| Compound | Space group | Case | Theory | Remark | Ionization energy [eV] | lab value |
|---|---|---|---|---|---|---|
| (110) zinc blende GaAs surface | - | 22.4 Å film | PBE | - | 4.90 | ionisation energy = 5.5 eV (zinc blende, single crystal, (110) face, cleaved in UHV) |
| LiAlS2 | P3m1 | (11-20) surface, 11.3 Å film | r2SCAN | - | 6.35 | - |
| ordered Ga0.5Al0.5N | - | thin (11-20)-oriented layer, about 8 Å thick | PW91 | - | 5.74 | - |
| brookite (TiO2) | - | (010) face, 13.9 Å film | optB88-vdW | - | 7.79 | TiO2 (anatase, I41/amd): ionisation energy = 7.3 eV (valence band maximum relative to vacuum) |
| ordered GaTe0.5Se0.5 | R3m | 2D slab, 1 layer | PBE+D3(BJ) | doubtful | 5.06 | - |
| (010) ordered In0.5Al0.5N surface | Pmc21 | 5.8 Å film | PBE0@PBE | - | 6.34 | - |
| (010) PbGeO4 surface | Cmmm | 13.7 Å film | PBE | - | 7.38 | - |
| BiSbSeTe2 | C2/m | 2D slab, 1 layer | HSE06 | - | 5.45 | - |
| (110) zinc blende Si0.5Ge0.5 surface | - | 9.9 Å film, hydrogen-capped | LDA | - | 4.37 | - |
| 3R-MoS2 | R3m | 2D slab, 3 layers | r2SCAN+D3(BJ) | doubtful | 5.43 | MoS2 (2H monolayer, P63/mmc): ionisation energy = 6.02 eV (monolayer, UPS) |
| Si3Ge | Imm2 | (010) surface, 19.3 Å film, hydrogen-capped | HSE06@PBE | - | 4.72 | - |
| (010) Al3P2As surface | Imm2 | 11.7 Å film | PW91 | - | 5.55 | - |
| (11-20) AlBN2 surface | P3m1 | 8.6 Å film | LDA | - | 5.43 | - |
| GaTiCl6 | R3 | 2D slab, 1 layer | HSE06 | - | 7.02 | - |
| 2H-WSSe | P63mc | 2D slab, 2 layers | PBE+D3(BJ) | doubtful | 4.32 | - |
| (10-10) wurtzite CdS surface | - | 3.6 Å film | PBE | - | 5.68 | CdS (P63mc): ionisation energy = 7.21 eV |
| HfSnS4 | Imma | (110) surface, 10.3 Å film | HSE06@PBE | - | 6.83 | - |
| (11-20) SnPbSSe surface | R3m | 12.6 Å film | rVV10 | - | 4.80 | - |
| SnSi | Pmma | (001) surface, 12.2 Å film, hydrogen-capped | PBE | - | 4.42 | - |
| alpha-V2O5 | Pmmn | (010) surface, 17.4 Å film | LDA | - | 6.56 | - |
| (010) GaLiS2 surface | Pna21 | 7.9 Å film | LDA | - | 6.54 | - |
| (11-20) NaNCO surface | R3m | 6.9 Å film | r2SCAN+rVV10 | - | 6.51 | - |
| (110) zircon-type HfSiO4 surface | - | 9.3 Å film | PBE | - | 7.88 | - |
| (11-20) ordered Sc0.5Ga0.5N surface | R-3m | 7.7 Å film | LDA | - | 4.21 | - |
| (0001) Sn surface | P63/mmc | 3.8 Å film, hydrogen-capped | LDA | - | 4.97 | - |
| ZnGePAs | R3m | (11-20) surface, 4.0 Å film | PBE | - | 5.52 | - |
| (11-20) Zn2HgMg2Te5 surface | R3m | 6.8 Å film | PBE | - | 5.34 | - |
| (001) cotunnite-type BaH2 surface | - | 3.9 Å film | r2SCAN | - | 3.91 | - |
| (010) AlAgSSe surface | Cc | 4.2 Å film | PBE | - | 6.20 | - |
| (010) Ta2O5 surface | Pmmn | 13.0 Å film | PBEsol | - | 5.63 | - |
| scacchite (MnCl2) | R-3m | 2D slab, 2 layers | rev-vdW-DF2 | not the ground state | 6.41 | - |
| (11-20) Pb3S2Se surface | P-3m1 | 4.2 Å film | PBEsol | - | 4.83 | - |